DFT results

## Mn₂Co₃Sn (P3̄m1), constrained to the Mn₂Co₃Ge lattice
WC results
calculated energy gap: 0.0 eV

## Ca₂TaHfO₆ (R3)
MS-PBEl results
calculated energy gap: 0.0 eV

## ZnSnS₃ (R3̄)
HSE06+D3(BJ) results
calculated energy gap: 2.2 eV

## Fe₂TeS₆ (P4₂/mnm), pressure: 15 GPa
HSEsol results
calculated energy gap: 0.0 eV

## CClP (I4mm)
r2SCAN+D3(BJ) results
calculated energy gap: 3.4 eV

## PdCo₃SiGe₃ (Cm)
HSE06 results
calculated energy gap: 0.0 eV

## HfCo₄Ga₃ (I4/mmm)
PBEsol results
calculated energy gap: 0.0 eV

## ytterbium(II) iodide (YbI₂) (Pnnm)
MS2 results
remark: 4f levels left out
calculated energy gap: 3.9 eV

## Sn₅Ge₆C (P3m1)
MS-PBEl results
calculated energy gap: 0.0 eV

## Li₈SnPbO₈ (Amm2)
GW (G₀W₀@r2SCAN) results
calculated energy gap: 4.1 eV

## Ca2PdIr3Ge2P2 (C2)
r2SCAN results
calculated energy gap: 0.0 eV

## Ta₅Pb (Cmmm)
HSE06 results
calculated energy gap: 0.0 eV

## alpha-strontium aluminate
HSE06 results
calculated energy gap: 6.0 eV
measured: band gap 6.5 eV

## B₅N₄As (Imm2)
PBEsol results
calculated energy gap: 0.0 eV

## Sc₂SnTe (I4̄2d)
HSE06 results
calculated energy gap: 0.8 eV

## BeZn₃TeS₃ (Imm2), ordered, space group Cm, 42% unlike pairs
HSE06 results
calculated energy gap: 2.2 eV

## Ge3In2Te6 (R-3m), on the lattice of Ge3Bi2Te6
HSE06 results
calculated energy gap: 0.3 eV

## Na₂ZnSnSe₄ (I4̄2m), pressure: 4 GPa
WC results
calculated energy gap: 1.1 eV

## C2H8ClN5O (P-1)
SCAN0 results
calculated energy gap: 6.7 eV

## Co₃Ni₂ (P4/mmm), (110)-plane biaxial strain: +0.75%
HSE06 results
calculated energy gap: 0.0 eV

## Hf₄VCN₄ (I4mm)
r2SCAN results
calculated energy gap: 0.0 eV

## MgPdGa (P2₁/c)
r2SCAN results
calculated energy gap: 0.0 eV

## Zr4Mo4SiGe3 (Pm)
AM05 results
calculated energy gap: 0.0 eV

## selenium dioxide (SeO₂) (P4₂/mbc), ε_[100] = -1.2%, uniaxial
LDA results
calculated energy gap: 3.3 eV

## In7P3As3Sb (Imm2), +2.25% shear strain between [100] and [001]
evGW@r2SCAN results
calculated energy gap: 0.6 eV

## chalcopyrite silver gallium selenide
LDA results
calculated energy gap: 0.2 eV
measured: band gap 1.83 eV (direct)

## HfRu₃C (Pm3̄m), +1.6% (110) biaxial strain, out-of-plane dimension fixed
LAK results
calculated energy gap: 0.0 eV

## barium molybdate (BaMoO₄) (I4₁/amd)
HSE06 results
calculated energy gap: 5.5 eV
measured: BaMoO4 (scheelite, I41/a): optical gap 4.5 eV (powder, ball-milled 5 h at 500 rpm, crystallite size 24 nm, UV-Vis absorption)

## TlAlF₆ (R3̄)
RS-DDH results
calculated energy gap: 7.4 eV

## WCu₅ (Amm2), (100)-plane biaxial strain: -4.5%
r2SCAN results
calculated energy gap: 0.0 eV

## SrPdFeAs₂ (F222)
WC results
calculated energy gap: 0.0 eV

## Ca₂ZnS₃ (P3̄m1)
DD-PBE0 results
calculated energy gap: 3.5 eV